Simulation summary

With r2SCAN+D3(BJ), we obtain for the point defect P_Se in trigonal ordered SnS₁.₅Se₀.₅ (space group P3m1, no. 156) (1 in 4) an energy of substitution of 2.07 eV.

Calculations on the point defect Se_I (4-fold site) in tetragonal Pb₂RbI₅ (space group I4/mcm, no. 140) (10% Se) with DFT-LDA yield a cell spin magnetic moment of 0.999 μB and a maximum local spin moment of 0.734 μB.

Calculations on tetragonal ordered Zr₀.₇₅Ti₀.₂₅N (space group P4/mmm, no. 123) with r2SCAN meta-GGA yield a lattice parameter along the a axis of 3.198 Å and a c lattice constant of 9.025 Å.

With r2SCAN meta-GGA, we obtain for rock-salt indium nitride a highest phonon frequency at q = 0 for the cell used in the calculation of 500.5 cm-1.

Calculations on orthorhombic ordered CdS₀.₅Te₀.₅ (space group Pmn2₁, no. 31) with DFT-LDA yield a bulk modulus B0 of 53 GPa.

With DFT-LDA, we obtain for an atomically thin sheet of orthorhombic tungsten dioxydibromide (space group Pmma, no. 51) (2 layers) an ionization potential (IP) of 6.96 eV.

With HSE06@PBE, we obtain for a (100) slab of orthorhombic GeSi₂ (space group Imm2, no. 44) (7.8 Å film, hydrogen-capped) a calculated min. direct gap of 1.886 eV.

With revPBE+D3(BJ), we obtain for monoclinic InMgBa₂SiGe (space group Cm, no. 8) an electronic DOS in a window of about ±0.4 eV centered on the Fermi energy of 0.467 states/eV per atom.

With HSE06@PBE, we obtain for an atomically thin sheet of trigonal ordered InSe₀.₅S₀.₅ (space group P3m1, no. 156) (1 layer) a calculated E_gap of 2.46 eV.

Calculations on monoclinic Al₃NPSb (space group Cm, no. 8) with r2SCAN meta-GGA yield a lattice parameter along the a axis of 12.57 Å, a b of 3.700 Å, a c lattice constant of 5.268 Å, a D_calc of 3.694 g/cm³, an average nearest-neighbor distance of 2.119 Å and a β (conventional cell) of 114.7 deg.

Calculations on a (100) slab of tetragonal Ru₂SrAs₂ (space group I4/mmm, no. 139) (6.2 Å film) with r2SCAN meta-GGA yield a surface energy per unit area of 1.50 J/m^2.

Calculations on the point defect Sn_Al (next to 9 Al and 3 Ti) in rhombohedral Al₁₀MoTi (space group R-3, no. 148) (1 in 40) with DFT (PBE) yield an energy of substitution of 0.74 eV.

Calculations on a (100) slab of FeB-type titanium monosilicide (9.7 Å film) with PET-OMAD-S (machine-learned potential) yield a surface energy per unit area of 2.50 J/m^2.

Calculations on monoclinic ReW₆ (space group C2/m, no. 12) with r2SCAN+rVV10 yield a formation energy of 0.03 eV atom⁻¹.

With DFT (PBE), we obtain for a (110) slab of tetragonal Al₂NiMn (space group P4/mmm, no. 123) (4.0 Å film) a workfunction of 4.52 eV.

Calculations on a neutral S vacancy (site 1 of 3) in a sheet of Ga8Se5S3 (32-atom cell) with PBEsol+D3(BJ) yield an ionization potential (IP) of 5.59 eV.

With DFT (PBEsol), we obtain for the (100) surface of RhNiAs (space group P4/nmm) (12.4 Å film) a workfunction of 4.93 eV.

Calculations on an atomically thin sheet of MgGe₃O₄ with HSE06 hybrid DFT yield a calculated E_gap of 3.18 eV.

Calculations on a (010) slab of monoclinic ordered Hf₀.₅Zr₀.₅O₂ (space group Pc, no. 7) (15.1 Å film) with DFT-LDA (remark: doubtful: it includes the strain energy of another functional's geometry) yield a surface energy per unit area of 2.21 J/m^2.

Calculations on the point defect v_La⁰ in cubic PtLaSb (space group F-43m, no. 216) (24-atom cell, from the pure elements) with SevenNet-0 (machine-learned potential) yield a formation enthalpy of 4.15 eV.

Calculations on the point defect Mo_Cu⁰ in tetragonal Al₅CuMoW (space group P4/mmm, no. 123) (32-atom cell, from the pure elements) with DFT (PBE) yield a formation enthalpy of 1.54 eV.

With DFT (PBEsol), we obtain for a neutral Ge-on-Pd antisite in PdNiGeSi (space group P21/m) (32-atom cell) an electronic DOS in a window of about ±0.4 eV centered on the Fermi energy of 0.368 states/eV per atom.

With r2SCAN meta-GGA, we obtain for an atomically thin sheet of alpha-germanium monosulfide (2 layers) a calculated min. direct gap of 1.695 eV. As measured, bulk GeS (Pnma) has a smallest direct gap of 1.7 eV (single crystal, 20 K, photoreflectance).

Calculations on a (110) slab of chalcopyrite copper gallium diselenide (7.9 Å film) with HSE06+D3(BJ) yield a CBM depth below vacuum of 3.65 eV. In the lab, CuGaSe2 (I-42d) shows an electron affinity of 4 eV.